rhombohedral Al₆Sn₅ [R3̄c] was studied in GGA-PBEsol, where its mean atomic volume equals 25 Å³ per atom.
monoclinic Cu₂Hf₃Si₄ [C2/m] was studied in GGA-PBEsol, where its mean atomic volume equals 15 Å³ per atom.
Within r²SCAN, orthorhombic BaCr₂O₅ [Pmmn] (uniaxially strained by +3% along [001]) is found to have a mean atomic volume of 14 Å³ per atom.
monoclinic Pb₇STe₆ [C2/m] (+1% isotropic strain within the (001) plane) was studied in r²SCAN, where its mean atomic volume equals 34 Å³ per atom.
Within r²SCAN-L, rhombohedral Cu₆Sn [R3̄m] is found to have a mean atomic volume of 13 Å³ per atom.
In the lab, C4F12O5Sb2 (C2/c) at ambient pressure shows a volume of 14.76 Å³/atom (diffraction). Within r²SCAN+D4, monoclinic C₄F₁₂O₅Sb₂ [C2/c] (at 2 GPa) is found to have a mean atomic volume of 12 Å³ per atom.
rhombohedral TiCu₂Al₄ [R3̄m] was studied in GGA-PBEsol, where its mean atomic volume equals 15 Å³ per atom.
Within r²SCAN, rhombohedral Pb₃Hg₂Se₂Te₃ [R3m] is found to have a mean atomic volume of 30 Å³ per atom.
rhombohedral MgHg₃STe₃ [R3m] was studied in GGA-PBEsol, where its mean atomic volume equals 32 Å³ per atom.
rhombohedral K₃TeO₃F₃ [R3] was studied in GGA-PBEsol (remark: doubtful: two programs disagree under PBEsol), where its mean atomic volume equals 17 Å³ per atom.
In the lab, Y2C (R-3m) shows a volume of 22.71 Å³/atom (diffraction). Y₂C electride was studied in PET-MAD-S 1.6 (machine-learned potential), where its mean atomic volume equals 24 Å³ per atom.
Within OFR2, tetragonal Li₈Si [I4/mmm] is found to have a mean atomic volume of 17 Å³ per atom.
Within GGA-PBEsol, tetragonal K₂NaSnOF₅ [I4mm] is found to have a mean atomic volume of 16 Å³ per atom.
triclinic CH₈N₄O₄Te [P1̄] (-1% isotropic strain within the (100) plane) was studied in SevenNet-0+D3(BJ) (machine-learned potential), where its mean atomic volume equals 9 Å³ per atom.
Within GGA-PBEsol, tetragonal HfMn₂AsP [I4mm] is found to have a mean atomic volume of 14 Å³ per atom.
Experiment gives C14H8Se2 (Pbca) at ambient pressure a volume of 11.95 Å³/atom (293 K, diffraction). Within r²SCAN+D3(BJ), orthorhombic C₁₄H₈Se₂ [Pbca] (at 2 GPa) is found to have a mean atomic volume of 10 Å³ per atom.
RbCuF6 [R-3m] was studied in optB88-vdW, where its mean atomic volume equals 15 Å³ per atom.
Within PET-OMat-S (machine-learned potential), monoclinic Y₂C₃N₆ [C2/m] is found to have a mean atomic volume of 13 Å³ per atom.
Sr3MoSe6 [P21/c] was studied in r²SCAN, where its mean atomic volume equals 28 Å³ per atom.
Within MACE-MPA-0 (machine-learned potential), Mn3Co4Al [Cmmm] is found to have a mean atomic volume of 12 Å³ per atom.
Within DFT-LDA, tetragonal PtCu₅ [P4/mmm] is found to have a mean atomic volume of 12 Å³ per atom.
Within r²SCAN+rVV10, orthorhombic ordered Sn₀.₅Si₀.₅C₃ [Amm2] (uniaxially strained by +2% along [010]) is found to have a mean atomic volume of 16 Å³ per atom.
Within r²SCAN, Ca2HfNb3Ir4 [C222] (at 4 GPa) is found to have a mean atomic volume of 20 Å³ per atom.
Within SevenNet-0 (machine-learned potential), rhombohedral NbWCo₉Cu [R3m] is found to have a mean atomic volume of 12 Å³ per atom.
Within GGA-PBEsol, monoclinic Y₆AsP₄Bi [C2/m] is found to have a mean atomic volume of 24 Å³ per atom.
monoclinic Hg₃SeTe₂ [Cm] (Imm2 configuration) was studied in Stillinger-Weber (force field), where its mean atomic volume equals 32 Å³ per atom.
cubic PuSn [Fm3̄m] was studied in GGA-PBEsol (remark: not the ground state), where its mean atomic volume equals 29 Å³ per atom.
monoclinic Y₂Sc₃GaN₆ [Pm] was studied in PET-OMAD-S (machine-learned potential), where its mean atomic volume equals 12 Å³ per atom.
In the lab, Sc2O3 (Ia-3) shows a volume of 11.92 Å³/atom (diffraction). Gd2S3-type Sc2O3 [Pnma] was studied in rigid-ion Morse (force field), where its mean atomic volume equals 11 Å³ per atom.
rhombohedral MgCoNi₃O₈ [R3̄m] (+3% isotropic strain within the (112̄0) plane) was studied in GGA-PBEsol, where its mean atomic volume equals 10 Å³ per atom.
Within r²SCAN, rhombohedral CdSc₂SnO₆ [R3] (uniaxially strained by +1% along [0001]) is found to have a mean atomic volume of 12 Å³ per atom.
orthorhombic Ag₂POF₅ [Imm2] was studied in GGA-PBEsol, where its mean atomic volume equals 16 Å³ per atom.